Computed values

Crystal & Space group & Theory & Birefringence & Refractive index & experiment \\
\hline
CsRb2LuTe3 & C2/m & HSEsol, of the electrons alone, at long wavelengths & 0.122 & 1.897 & - \\
Ba2SiO4 & I4/mmm & r2SCAN0, of the electrons alone, at long wavelengths & 0.047 & 1.902 & Ba2SiO4 (Pnma): refractive index 1.83 (at 589 nm, greatest principal value, immersion) \\
YSc(BO3)2 & R-3 & r2SCAN, of the electrons alone, at long wavelengths & 0.086 & 1.841 & - \\
AlIn$_2$N$_3$ & No. 36 & r2SCAN, of the electrons alone, at long wavelengths & 0.021 & 2.468 & - \\
MnNiO$_7$P$_2$ & No. 5 & HSE06, on the structure from r2SCAN+U, of the electrons alone, at long wavelengths & 0.022 & 1.736 & - \\
SrCu2O2 & I41/amd & PBE0, of the electrons alone, at long wavelengths & 0.037 & 2.162 & - \\
Cd$_2$P$_4$SiSn & No. 82 & r2SCANh, of the electrons alone, at long wavelengths & 0.002 & 3.062 & - \\
AgAl$_3$As$_2$Te$_2$ & No. 115 & HSEsol, of the electrons alone, at long wavelengths & 0.053 & 2.800 & - \\
CaOSeZn & No. 186 & r2SCAN, of the electrons alone, at long wavelengths & 0.197 & 2.213 & - \\
BaGa$_2$S$_6$Si & No. 1 & r2SCANh, of the electrons alone, at long wavelengths & 0.055 & 2.217 & - \\
O$_5$TaW & No. 15 & HSE06, on the structure from r2SCAN+U, of the electrons alone, at long wavelengths & 0.331 & 2.345 & - \\
defect chalcopyrite CdGa$_2$Te$_4$ & No. 82 & r2SCANh, of the electrons alone, at long wavelengths & 0.027 & 2.824 & refractive index 3 (spectroscopic ellipsometry) \\
BaSbO2Cl & Cmcm & r2SCANh, of the electrons alone, at long wavelengths & 0.134 & 1.912 & - \\
F$_7$YZr & No. 4 & r2SCAN0, of the electrons alone, at long wavelengths & 0.011 & 1.445 & - \\
Ba$_2$H$_6$NiO$_6$ & No. 14 & HSE06, on the structure from r2SCAN+U, of the electrons alone, at long wavelengths & 0.010 & 1.729 & - \\
AlGaO$_3$ & No. 33 & r2SCAN, of the electrons alone, at long wavelengths & 0.009 & 1.851 & - \\
ordered Hg$_{0.25}$Zn$_{0.75}$Se & No. 31 & HSEsol, of the electrons alone, at long wavelengths & 0.033 & 2.595 & - \\
Ba$_2$O$_3$Zn & No. 15 & r2SCANh, of the electrons alone, at long wavelengths & 0.043 & 1.958 & - \\
NbO$_5$Ta & No. 62 & HSE06, of the electrons alone, at long wavelengths & 0.032 & 1.930 & - \\
Bi$_4$O$_9$Zn & No. 13 & r2SCAN, of the electrons alone, at long wavelengths & 0.120 & 2.471 & - \\
Ca$_3$O$_4$Zn & No. 123 & r2SCANh, of the electrons alone, at long wavelengths & 0.010 & 1.930 & - \\
Ba$_2$MnO$_5$Ti & No. 46 & HSE06, on the structure from r2SCAN+U, of the electrons alone, at long wavelengths & 0.065 & 2.192 & - \\
delafossite AgLuO$_2$ & No. 166 & r2SCANh, of the electrons alone, at long wavelengths & 0.064 & 2.124 & - \\
cubic O$_3$Sc$_2$ & No. 206 & r2SCAN, of the electrons alone, at long wavelengths & 0.000 & 2.064 & refractive index 1.88 (at 550 nm) \\
scheelite-type O$_4$PbW & - & r2SCANh, of the electrons alone, at long wavelengths & 0.056 & 2.095 & size of the birefringence 0.08 (stolzite, at 589 nm), refractive index 2.2 (at emission maximum, 420-425 nm) \\
MgSe$_3$Zn$_2$ & No. 36 & HSEsol, of the electrons alone, at long wavelengths & 0.027 & 2.318 & - \\
BaYAgSe3 & Cmcm & r2SCANh, of the electrons alone, at long wavelengths & 0.130 & 2.485 & - \\
Ba$_2$OTe & No. 129 & HSEsol, of the electrons alone, at long wavelengths & 0.074 & 2.194 & - \\
Co$_3$Ge$_6$Li$_3$O$_{16}$ & No. 4 & HSE06, on the structure from r2SCAN+U, of the electrons alone, at long wavelengths & 0.149 & 2.009 & - \\
AgS$_2$Y & No. 160 & HSE06+D3, of the electrons alone, at long wavelengths & 0.052 & 2.429 & - \\
Rb4NaNb5O15 & Pm & r2SCANh, of the electrons alone, at long wavelengths & 0.227 & 2.099 & - \\
HfO$_4$Sr$_2$ & No. 138 & PBE0, of the electrons alone, at long wavelengths & 0.004 & 1.888 & - \\